At the r²SCAN level, the (010) surface of diopside (CaMgSi2O6) (C2/c) shows a surface energy γ of 1.12 J m-2.
According to r²SCAN, Ba₃Ir₄KO₂₄Sr₄Ta₄ (#215) has a total magnetic moment per atom of 0.00 μB per atom.
At the r2SCAN+rVV10 level, Fe₂SiTh (#63) (remark: the magnetic order is undecided) shows a total magnetic moment per atom of 0.00 μB per atom.
According to HSEsol, Mg3Hg4Cd8InS16 (P-4m2) has an E_form of -0.75 eV per atom.
According to HSE, Li₂MgSe₄Sn (#7) has a theoretical minimum direct band gap of 2.88 eV and a theoretical band gap including spin-orbit coupling of 2.74 eV. As measured, Li2MgSe4Sn (orthorhombic diamond-like, Pmn21) has a band gap of 2.62 eV (powder, 300 K, UV-vis-NIR diffuse reflectance). As measured, Li2MgSe4Sn (orthorhombic) has a band gap of 2.62 eV.
At the GGA-PBEsol level, Nb₅O₄ (#87) shows a ρ of 8.47 g cm⁻³, an energy relative to competing phases of 335 meV/atom and a DOS(EF) of 0.45 per eV per atom.
According to r²SCAN, the (101) surface of La2Ru3Ge5 (Ibam) has a workfunction of 3.88 eV.
At the HSEsol level, Hg₄Mg₁₁PdTe₁₆ (#121) shows an E_form of -0.74 eV per atom.
At the r²SCAN level, M-ErO₄Ta shows an E_form of -3.59 eV per atom.
At the r²SCAN level, Hf16Ni31HgAl16 (Cm) shows an atomic volume of 13.9 Å³ per atom.
At the r²SCAN level, Hf3Tl2C2 (P-3m1) shows a ρ of 12.97 g cm⁻³, an energy relative to competing phases of 63 meV/atom, a cohesive energy per atom of 6.18 eV per atom and a DOS(EF) of 0.31 per eV per atom.
At the r2SCAN+U level, Bi₃CoNi₂O₈ (#26) shows a ρ of 8.36 g cm⁻³ and an energy relative to competing phases of 80 meV/atom.
According to r2SCAN+rVV10, O₇Sc₅ (#12) has an atomic volume of 10.8 Å³ per atom.
According to HSE, TlGeAsO6 (P2/m) has a theoretical electronic band gap of 2.39 eV.
According to r2SCAN+rVV10, the (021) surface of CsHg2AuSi2Te6 (P2/c) has a surface energy γ of 0.16 J m-2.
At the r²SCAN level, the (001) surface of MnAl2B (Pmmm) shows a surface energy γ of 1.13 J m-2.
At the HSE level, MoTe₄W (#59) shows a theoretical electronic band gap of 1.33 eV.
According to r²SCAN, Fe₃Pt (#127) has a shear modulus of 31 GPa and a Young's modulus of 89 GPa.
According to r²SCAN, O₂Si (#217) has a total magnetic moment per atom of 0.00 μB per atom.
At the HSE level, Li₁₂Mo₅O₂₄U (#1) shows a theoretical electronic band gap of 4.04 eV.
According to r²SCAN, CaO₉Si₄ (#5) has an E_form of -3.05 eV per atom.
At the r²SCAN level, AcNi2As2 (Imm2) shows a total magnetic moment per atom of 0.00 μB per atom.
At the r2SCAN+rVV10 level, CsSb₃Ti₃ (#12) shows a mean specific surface energy of the Wulff polyhedron of 0.37 J m-2, a fraction of the Wulff shape covered by the predominant {hkl} family of 68 %, a flatness of the minimum-surface-energy crystal shape of 4.06, an equilibrium crystal shape (ECS) elongation of 1.04, a Wulff shape sphericity Ψ of 0.66 and a nanoparticle formation energy (size 5 nm) of -0.462 eV per atom.
According to r²SCAN, Zr3TiN4 (R-3m) has a total magnetic moment per atom of 0.00 μB per atom.